Ca2LaInO (P4/mmm) / DFT (r2SCAN) / principal EFG component V_zz at the O site -1.34 ×10²¹ V/m² / quadrupole asymmetry parameter for oxygen 0.00 / size of the O NMR quadrupolar coupling C_Q 0.831 MHz / highest pure quadrupole resonance frequency of oxygen 0.249 MHz
G-phase Hf6Ni16Si7 / DFT (r2SCAN) / C11 379 GPa / C12 133 GPa / C44 112 GPa
Cu9Ag (P4/mmm) / DFT (r2SCAN) / elastic shear modulus 51.4 GPa / Young's modulus of elasticity 139 GPa / Poisson's ratio (μ) 0.35 / calculated density 9.36 g/cm³ / K 154 GPa / universal anisotropic index 1.7
LaMg5Cu2 (Immm) / DFT (r2SCAN) / imaginary part of the interband dielectric function at 0.5 eV 86 / imaginary part of the interband dielectric function at 0.75 eV 52 / imaginary part of the interband dielectric function at 1 eV 31 / imaginary part of the interband dielectric function at 1.25 eV 27 / imaginary part of the interband dielectric function at 1.5 eV 24 / imaginary part of the interband dielectric function at 2 eV 14
europium(II) hydride (EuH2) (Pnma) / DFT (r2SCAN) / elastic shear modulus 30.5 GPa / Young's modulus of elasticity 74.7 GPa / Poisson's ratio (μ) 0.22 / calculated density 6.38 g/cm³ / K 44.7 GPa / universal anisotropic index 0.03; vs experiment: bulk modulus = 39.9 GPa (powder, compression in helium)
UAl3 (Pm-3m) / DFT (r2SCAN) (remark: metallic, and in good metals electrons carry most of the heat) / bulk/shear modulus ratio 1.28 / compressional wave velocity 5.17 km s⁻¹ / shear sound velocity 3.20 km s⁻¹ / mean sound velocity v_m 3.53 km s⁻¹ / Debye temperature 389 K / glass limit of κ_lat 0.88 W m-1 K-1; vs experiment: Debye temperature = 378 K (calorimetric, compacted powder, from low-temperature T^3 term, adiabatic calorimetry)
Zn3SbBr3 (Pm) / r²SCAN+rVV10 / volume 29.7 Å^3/atom
PbZrS3 (Pnma) / DFT (r2SCAN) / bulk/shear modulus ratio 1.64 / compressional wave velocity 3.29 km s⁻¹ / shear sound velocity 1.91 km s⁻¹ / mean sound velocity v_m 2.12 km s⁻¹ / Debye temperature 216 K / glass limit of κ_lat 0.47 W m-1 K-1